DFT results

At the non-SCC DFTB+LJ (tight binding) level, a nanosheet of carbon (in-plane uniaxial ε = -1%, ⊥ shortest lattice translation) shows a lowest zone-centre optic mode frequency (negative when imaginary) of 833.3 cm-1. According to optB88-vdW, Ge5Si7 (P3m1) (remark: doubtful: it includes the strain energy of another functional's geometry) has an E$_{form}$ of 0.03 eV/atom. According to DFT-PBEsol, trigonal Cu$_{2}$CdSnO$_{4}$ (P-3m1) (biaxial ε$_{∥}$ = +1.2%, (0001) plane) (remark: doubtful) has a magnetization M of 0.07 μ_B/atom. At the DFT-PBEsol level, YAl2 (Fd-3m) (at 1 GPa) shows an electronic DOS in a window of about ±0.2 eV centered on the Fermi energy of 0.613 states/eV per atom. According to PBE+D3, In2NSb (P-4m2) has a volume per atom of 24.5 Å³/atom. At the GFN1-xTB (tight binding) level, rhombohedral ordered Sn$_{0.2}$Si$_{0.8}$C (R3m) (biaxial ε$_{∥}$ = +1.5%, (0001) plane) shows a volume per atom of 11.9 Å³/atom. According to PBE+U, BeGd2Ge3 (Fmmm) has a lattice constant a of 8.170 angstrom, a unit-cell parameter b of 8.223 angstrom and a unit-cell parameter c of 14.14 angstrom. According to DFT-PBEsol, epsilon-iron monosilicide (P2$_{1}$3) (pressure: 16 GPa) (remark: doubtful: the gap is so narrow that the bands may be crossed or inverted) has a theoretical band-gap energy of 0.12 eV. Experiment gives FeSi (B20 cubic chiral, P213) at ambient pressure a band gap of 0.06 eV (single crystal, electrical resistivity). According to r²SCAN+rVV10, tetragonal In$_{6}$AlAs$_{7}$ (I-4m2) (remark: doubtful: it includes the strain energy of another functional's geometry) has an E$_{form}$ of -0.39 eV/atom. According to DFT-PBEsol, trigonal lanthanum yttriate (P-3m1) (biaxial ε$_{∥}$ = +3%, (0001) plane) has a volume per atom of 14.9 Å³/atom. At the DFT-PBE level, hexagonal Sm$_{2}$FeGe$_{3}$ (P6/mmm) shows a lattice constant a of 8.390 angstrom and a unit-cell parameter c of 4.125 angstrom. At the rigid-ion Morse (force field) level, tetragonal Ba$_{2}$ZrTiO$_{6}$ (P4/mmm) (biaxial ε$_{∥}$ = -2%, (110) plane) shows a strain energy per atom of 12.19 meV/atom and a direction-averaged in-plane stress σ$_{ip}$ (positive for tension) of -7.265 GPa. At the DFT-PBEsol level, cubic barium zirconium oxide shows a Debye temperature derived from elastic moduli of 534.7 K. Experimentally, it has a Debye temperature of 544 K (from elastic constants, ultrasonic pulse echo). At the DFT-PBEsol level, rhombohedral Cd$_{3}$Al$_{2}$O$_{6}$ (R3m) (remark: doubtful) shows an electronic DOS in a window of about ±0.4 eV centered on the Fermi energy of 0.052 states/eV per atom. According to DFT-r2SCAN, monoclinic CdZn$_{3}$Se$_{2}$Te$_{2}$ (Pm) has a volume per atom of 26.9 Å³/atom. According to DFT-PBE, cubic Cd$_{2}$AgAl (F-43m) has a lowest zone-centre optic mode frequency (negative when imaginary) of 65.19 cm-1. According to SevenNet-0 (machine-learned potential), trigonal Ti$_{3}$Ta$_{3}$C$_{4}$Si$_{2}$ (P3m1) has a C$_{44}$ of 105.5 GPa, a Poisson's ratio (Voigt–Reuss–Hill average) of 0.319, a longitudinal wave velocity of the polycrystalline aggregate of 6.049 km s⁻¹, a shear sound speed (polycrystalline) of 3.120 km s⁻¹ and a Debye temperature derived from elastic moduli of 447.3 K. At the DFT-PBE level, rhombohedral GdScTe$_{2}$ (R-3m) shows a mean Fermi velocity ⟨v$_{F}$⟩ of 3.049 10⁵ m/s and a largest single-site spin moment (m$_{max}$) of 6.842 μ_B. According to SevenNet-l3i5+D3(BJ) (machine-learned potential), chalcopyrite cadmium tin diarsenide has a volume per atom of 28.3 Å³/atom. At the DFT (LDA) level, orthorhombic Cd$_{5}$S$_{3}$SeTe (Imm2) shows a volume per atom of 26.7 Å³/atom. At the PET-OMAD-S (machine-learned potential) level, a nanosheet of indium(II) sulfide (ε$_{xx}$ = +4.5%, other strain components zero, x ∥ shortest lattice vector) (remark: without LO-TO splitting) shows a highest Γ-point phonon frequency of 275 cm-1. At the AM05 level, NiAs-type titanium monoantimonide (uniaxial [0001] strain of +1%) shows an electronic DOS in a window of about ±0.2 eV centered on the Fermi energy of 0.914 states/eV per atom and a mean Fermi velocity ⟨v$_{F}$⟩ of 2.553 10⁵ m/s. At the GFN1-xTB (tight binding) level, Sn3PbGe4Si4 (Cm) (+1% uniaxial strain along [010], other dimensions held) shows a strain energy per atom of 0.832 meV/atom and a uniaxial tensile stress (negative in compression) of 0.954 GPa. According to DFT (LDA), tetragonal ordered AlAs$_{0.5}$P$_{0.5}$ (P-4m2) (uniaxial [001] strain of +3%) has a volume per atom of 21.4 Å³/atom. At the DFT-PBEsol level, tetragonal CaPb$_{2}$Zr$_{3}$O$_{9}$ (P4mm) (biaxial ε$_{∥}$ = -1%, (001) plane) shows a lattice constant a of 4.047 angstrom, a unit-cell parameter c of 12.98 angstrom, a density of 6.809 g/cm3, an avg. NN distance r$_{NN}$ of 2.107 angstrom, a distance from calcium to the closest atom in its first coordination shell of 2.385 angstrom and a longest Ca bond length in the first coordination shell of 2.385 angstrom. According to SevenNet-l3i5 (machine-learned potential), orthorhombic ordered Si$_{0.1}$Ge$_{0.9}$ (Imm2) (biaxial ε$_{∥}$ = -1.5%, (100) plane) has a strain energy per atom of 3.784 meV/atom and a direction-averaged in-plane stress σ$_{ip}$ (positive for tension) of -1.741 GPa. According to SevenNet-0 (machine-learned potential), rhombohedral PbB$_{2}$GeO$_{6}$ (R-3) has an incompressibility of 116 GPa. At the DFT-PBE level, hexagonal ordered MnSb$_{0.5}$As$_{0.5}$ (P-6m2) shows an E$_{form}$ of -0.10 eV/atom. According to r²SCAN+rVV10, tetragonal Ca$_{2}$SnPBr$_{3}$ (P4/mmm) has a volume per atom of 29.1 Å³/atom. According to DFT-PBEsol, rhombohedral GaScO$_{3}$ (R-3c) (lattice fixed to that of InScO$_{3}$) (remark: without LO-TO splitting) has a highest Γ-point phonon frequency of 588 cm-1. According to rigid-ion Morse (force field), TiSiO4 (C2) (+0.5% biaxial strain in the (001) plane) has a volume per atom of 20.1 Å³/atom. According to PET-OMAD-S (machine-learned potential), rhombohedral In$_{4}$AlP$_{2}$As$_{3}$ (R3m) has a volume per atom of 26.0 Å³/atom.